Q: What does optB86b-vdW give for trigonal GeZnO₂ (P3m1) (remark: doubtful: it includes the strain energy of another functional's geometry)?
A: The enthalpy of formation is -1.20 eV atom⁻¹.

When Pd2In3 (P-3m1) is measured, the formation enthalpy is -285 kJ/mol (at 300 K, by direct drop calorimetry).
Task: estimate the LAK result for trigonal Pd₂In₃ (P-3m1) (remark: doubtful: it includes the strain energy of another functional's geometry).
Answer: enthalpy of formation -0.44 eV atom⁻¹

Q: What does DFT (PBEsol) give for LiSr2LaTi4O12 (I4/mmm) (remark: doubtful: it includes the strain energy of another functional's geometry)?
A: The enthalpy of formation is -3.14 eV atom⁻¹.

Q: What does r2SCAN meta-GGA give for hexagonal WPb₂ (P6₂22)?
A: The enthalpy of formation is 1.10 eV atom⁻¹.

Task: estimate the DFT (PBEsol) result for tetragonal ordered Mo₀.₅W₀.₅O₃ (P4mm) (remark: doubtful: it includes the strain energy of another functional's geometry).
Answer: enthalpy of formation -2.07 eV atom⁻¹

Q: What does DFT (PBEsol) give for MnCoPtPd (Pmmm)?
A: The enthalpy of formation is -0.11 eV atom⁻¹.

Q: What does DFT-LDA give for tetragonal Zn₄SSeTe₂ (P-42m)?
A: The enthalpy of formation is -0.57 eV atom⁻¹.

Q: What does PET-OMat-S (machine-learned potential) give for monoclinic Ga₂Sb₂PAs₃ (Cm)?
A: The enthalpy of formation is -0.07 eV atom⁻¹.

Q: What does rev-vdW-DF2 give for monoclinic SbB₃N₄ (C2/m)?
A: The enthalpy of formation is -0.66 eV atom⁻¹.

Task: estimate the SevenNet-0 (machine-learned potential) result for rhombohedral Mg₂Mn₃AlTe₈ (R-3m).
Answer: enthalpy of formation -0.37 eV atom⁻¹

Task: estimate the PET-OMAD-S (machine-learned potential) result for trigonal HgZn₃Se₂Te₂ (P3m1).
Answer: enthalpy of formation -0.40 eV atom⁻¹

Q: What does DFT (PBE) give for orthorhombic Co₇Zn₅C₃ (Pmma)?
A: The enthalpy of formation is 0.06 eV atom⁻¹.